Computed values

GGA-PBEsol run on InNaCs2Cl6 (#225), under biaxial strain of +1.6% in the (001) plane finished: calculated density = 3.458 g/cm^3, mean NN distance = 2.779 Å, shortest Cl–neighbor distance in the first coordination shell = 2.506 Å, longest center-to-vertex distance in the Cl coordination polyhedron = 2.802 Å, (001) out-of-plane strain = -0.782 %
r²SCAN run on In2Pt (#225), under biaxial strain of -1% in the (001) plane finished: average volume per atom = 21.8 Å3/atom; vs experiment: unstrained In2Pt (Fm-3m): volume 21.48 Å³/atom (diffraction)
optB88-vdW run on fcc Ir (Fm-3m) finished: B0 = 343 GPa; vs experiment: bulk modulus 355 GPa
WC run on V2Ti3HfN6 (#25) (remark: doubtful: it includes the strain energy of another functional's geometry) finished: ΔEf = -1.60 eV per atom
GGA-PBEsol run on TiLa2SnO6 (#148) finished: ΔEf = -2.90 eV per atom
PET-OMat-S (machine-learned potential) run on NbTaCN (#123) finished: modulus of rigidity (Hill average) = 133.2 GPa, aggregate Young's modulus Y (VRH) = 348.7 GPa, elastic stiffness constant C11 = 456.4 GPa, elastic stiffness constant C12 = 300.7 GPa, elastic stiffness constant C13 = 148.8 GPa, elastic stiffness constant C33 = 631.6 GPa
PBE+D3(BJ) run on VWS2Se2 (#187) finished: calculated density = 6.923 g/cm^3, mean NN distance = 2.439 Å, a = 3.207 Å, cell length c = 12.30 Å, mean V-site bond distance (CN = 6) = 2.460 Å
GGA-PBEsol run on layered perovskite MoSr2O4 (#139), under +6.75% shear between [001] and [100] finished: calculated band-gap energy = 0.00 eV; vs experiment: unstrained MoSr2O4 (I4/mmm): band gap 0 eV (a metal, no gap)
GGA-PBE run on ZnPbSSe (#156), under 6 GPa pressure finished: harmonic average of the effective mass of holes over crystal directions = 0.622 m_e
GGA-PBEsol run on Ru4Nb2TaTi (#38), under 6 GPa pressure finished: average volume per atom = 14.8 Å3/atom
GGA-PBEsol run on MgCd2ZnSe4 (R3m), on the lattice of MgCd2ZnS4 (remark: without LO-TO splitting) finished: highest optical phonon frequency at Γ = 364 1/cm
GGA-PBEsol run on TaBiBa2O6 (#123), under 2.5 GPa pressure finished: calculated band-gap energy = 0.00 eV; vs experiment: TaBiBa2O6 (R-3): band gap 3.2 eV (film, 40 nm, optical absorption)
MACE-MPA-0 (machine-learned potential) run on ordered Mg0.5Hg0.5Te5 (#12) finished: average volume per atom = 34.1 Å3/atom
LAK run on Rb2AgSbBr6 (Fm-3m), on the lattice of K2AgSbBr6 finished: harmonic average of the effective mass of holes over crystal directions = 0.340 m_e
r²SCAN run on AgMo (#221) finished: electronic density of states near the Fermi level (within about 0.2 eV) = 1.252 states/eV per atom, ΔE (vs. P21/m phase) = 613.8 meV atom⁻¹
AM05 run on ordered Ta0.5Nb0.5N (#156), uniaxial [11-20] strain of +2% finished: electronic density of states near the Fermi level (within about 0.4 eV) = 0.199 states/eV per atom
EAM (force field) run on PtCoW2 (#25), under 4 GPa pressure finished: average volume per atom = 15.1 Å3/atom
PBE+D3(BJ) run on Mo3WS6Se2 (#6) finished: harmonic average of the effective mass of holes over crystal directions = 0.751 m_e
HSE06@PBE run on ZnPdP4 (#7), uniaxial [001] strain of -3% finished: calculated lowest direct band-gap energy E_dir = 1.335 eV
r²SCAN run on PNbS4 (I-4) (remark: without LO-TO splitting) finished: highest optical phonon frequency at Γ = 442 1/cm
LDA run on Ga2CS (#156), (0001) plane strained biaxially by +3%, remaining dimensions unchanged finished: lowest optical-branch frequency at the BZ center (negative for an imaginary mode) = 100.5 1/cm
r²SCAN run on Si4GeCSn2 (#8), under biaxial strain of -0.75% in the (001) plane finished: longest center-to-vertex distance in the C coordination polyhedron = 1.957 Å, (001) out-of-plane strain = 0.545 %
PBE+D3(BJ) run on BeCl2 (#225) finished: lowest optical-branch frequency at the BZ center (negative for an imaginary mode) = -301.2 1/cm, direction-averaged optical dielectric constant = 4.546
r2SCAN+D3(BJ)-ATM run on LiPTeO6 (#74) finished: average volume per atom = 11.4 Å3/atom